Computed values

Calculations on Ruddlesden–Popper dipotassium nickel tetrafluoride with PBE yield a lattice parameter along the a axis of 4.065 Å, a lattice constant c of 13.23 Å, a crystal density of 3.233 g cm⁻³, an average nearest-neighbour interatomic distance of 2.212 Å, a shortest center-to-vertex distance in the Ni coordination polyhedron of 2.024 Å and a maximum distance from Ni to its first-shell neighbors of 2.033 Å. When it is measured, a = 4.01, c = 13.08 Å (K2NiF4 type).
With PBE, we obtain for NiZnInSb [P3m1, trigonal] (biaxially strained by +1% in the (0001) plane) a V/N of 20.1 Å^3/atom.
Calculations on Mg₂TiGeO₆ [R3, rhombohedral] (at 5 GPa) with r2SCAN yield a lattice parameter along the a axis of 4.973 Å, a lattice constant c of 13.60 Å, a crystal density of 4.533 g cm⁻³, an average nearest-neighbour interatomic distance of 1.890 Å, a shortest center-to-vertex distance in the Ti coordination polyhedron of 1.880 Å and a maximum distance from Ti to its first-shell neighbors of 2.056 Å.
With PBE, we obtain for LaTiAl2O6 [I-42m] a formation enthalpy of -2.94 eV atom⁻¹.
With r2SCAN+rVV10, we obtain for hcp elemental ruthenium [P6₃/mmc, hexagonal] an electronic density of states near the Fermi level (within about 0.2 eV) of 0.770 states/eV per atom.
With PBEsol, we obtain for NaIO₂F₂ [Cmcm, orthorhombic] a V/N of 15.6 Å^3/atom. In the lab, it shows a volume of 15.43 Å³/atom (293 K, diffraction).
Calculations on LaRh₃B₂ [P6/mmm, hexagonal] with LDA (remark: doubtful: it includes the strain energy of another functional's geometry) yield a formation enthalpy of -0.68 eV atom⁻¹.
With PET-OMAD-S (machine-learned potential), we obtain for Sc₃In₂GaN₆ [C2/m, monoclinic] a Voigt–Reuss–Hill shear modulus of 120.7 GPa and a modulus of elasticity (Hill average) of 299.4 GPa.
Calculations on Y₂CoGa₈ [P4/mmm, tetragonal] (biaxially strained by +2.4% in the (110) plane) with r2SCAN+SOC yield an electronic density of states near the Fermi level (within about 0.4 eV) of 0.336 states/eV per atom, an E(ε) − E(0) of 10.97 meV/atom and an average in-plane normal stress (+ tensile, − compressive) of 4.000 GPa.
Calculations on MgHgZnTe₃ [Imm2, orthorhombic] (uniaxially strained by +2% along [010]) with PET-OMAD-S (machine-learned potential) yield a V/N of 32.1 Å^3/atom.
With PBE, we obtain for SnSi₃O₈ [C2, monoclinic] a bulk elastic modulus of 11 GPa.
Calculations on Ge3Si5 [Amm2] (+2% biaxial strain in the (100) plane) with r2SCAN yield a CBM effective mass of 0.20 mₑ.
With PBEsol, we obtain for KSrCO3F [P-6m2] (-2% biaxial strain in the (0001) plane) an E(ε) − E(0) of 5.382 meV/atom and an average in-plane normal stress (+ tensile, − compressive) of -2.861 GPa.
With rigid-ion Morse (force field), we obtain for Sr₂ZrTiO₆ [Fm3̄m, cubic] a V/N of 13.1 Å^3/atom.
Calculations on BaAl₂TiO₆ [P2₁/m, monoclinic] with rigid-ion Morse (force field) yield a V/N of 12.9 Å^3/atom.
Calculations on Cd3SeTe2 [C2] (+1.5% biaxial strain in the (001) plane) with PET-OMAD-S (machine-learned potential) yield a V/N of 28.9 Å^3/atom.
Calculations on WHfC₂ [P6̄m2, hexagonal] with PBE yield a V/N of 13.3 Å^3/atom.
Calculations on Pt₂Al₃ [P3̄m1, trigonal] with PET-OMAD-S (machine-learned potential) yield a V/N of 15.9 Å^3/atom.
With HSE06@PBE, we obtain for a sheet of In2Sb2STe5 (remark: doubtful) an ionization potential of 5.66 eV.
Calculations on PtPdAu₂ [P2/m, monoclinic] (uniaxially strained by +1% along [001]) with PBE yield an electronic density of states near the Fermi level (within about 0.2 eV) of 0.655 states/eV per atom, a mean magnitude of the group velocity on the Fermi surface of 4.858 10⁵ m/s, an E(ε) − E(0) of 0.788 meV/atom and a tension-positive uniaxial stress of 1.323 GPa.
With LAK, we obtain for an atomically thin sheet of vanadium tribromide (VBr₃) (ε_biax = +1.5% in plane) (remark: doubtful: the run may have ended in a false, metastable or unconverged electronic or spin state) an electron work function of 6.03 eV.
With HSE06@PBE, we obtain for YAuO2 [P63/mmc] (+3% biaxial strain in the (0001) plane, other dimensions held) a calculated E_gap of 3.63 eV.
Calculations on TaP [P-62m] with LDA yield a V/N of 17.2 Å^3/atom.
Calculations on HfMoN₂ [P3m1, trigonal] with PW91 yield an electronic density of states near the Fermi level (within about 0.2 eV) of 0.488 states/eV per atom.
Calculations on Ag [R-3m] with r2SCAN yield a frequency of the lowest Γ-point optical mode (negative values denote imaginary frequencies) of 56.09 1/cm.
Calculations on rock-salt lead monosulfide with SCAN yield a V/N of 26.4 Å^3/atom. In experiments on PbS (Fm-3m), the volume is 26.06 Å³/atom (250 K, diffraction).
With PBEsol, we obtain for C54 titanium disilicide (uniaxially strained by -0.75% along [100]) an electronic density of states near the Fermi level (within about 0.2 eV) of 0.380 states/eV per atom.
Calculations on Na2Sr2CS [P-6] (-1.5% uniaxial strain along [0001]) with PBEsol yield a V/N of 21.4 Å^3/atom.
With MACE-MPA-0 (machine-learned potential), we obtain for Pd₃AuInSn [P3m1, trigonal] a formation enthalpy of -0.44 eV atom⁻¹.
With LDA, we obtain for EuAg₃ [Fm3̄m, cubic] (remark: doubtful) an electronic density of states near the Fermi level (within about 0.2 eV) of 0.944 states/eV per atom and a spin polarization near the Fermi level of 63.28 %.
With r2SCAN, we obtain for InGa₄AlN₆ [P3m1, trigonal] (remark: doubtful: it includes the strain energy of another functional's geometry) a formation enthalpy of -0.64 eV atom⁻¹.
With PBEsol, we obtain for an atomically thin sheet of gallium monotelluride (GaTe) a CBM effective mass of 0.27 mₑ.